Simulation summary

crystal; symmetry; case; functional; remark; result; experiment
RuPt2Ni2Ga5; P4mm, No. 99; at 2 GPa; r²SCAN; -; DOS near EF (about ±0.2 eV) 0.378 states/eV per atom; -
Li7TaO6; R3, No. 146; (10-10)-plane biaxial strain: -0.5%; G0W0+BSE; -; "exciton binding energy (lowest direct state) 1.899 eV; E_opt (first bright exciton) 5.624 eV; BSE refractive index at 589 nm 1.876"; -
InGa4P2Sb3; Imm2, No. 44; -; GGA-PBEsol; -; formation energy per atom -0.15 eV per atom; -
Ba2MnNbO6; Fm-3m, No. 225; spin-paired calculation; GGA-PBEsol; -; mean atomic volume 12.4 A^3/atom; -
Fe4Pd3Ni; I4/mmm, No. 139; (001)-plane biaxial strain: -1.6%; r²SCAN; -; net spin moment 1.69 μB/atom; -
CsNpCuS3; Cmcm; +2% uniaxial strain along [010]; GGA-PBEsol; -; mean atomic volume 25.2 A^3/atom; unstrained CsNpCuS3 (Cmcm): volume 25.55 Å³/atom (100 K, diffraction)
NaScW2O8; P-3m1, No. 164; -; GGA-PBEsol; doubtful; hole effective mass (harmonic mean over directions) 3.597 m₀; -
Mo2Ta2S5Se3; P3m1; at 3 GPa; SG4; -; DOS near EF (about ±0.4 eV) 0.455 states/eV per atom; -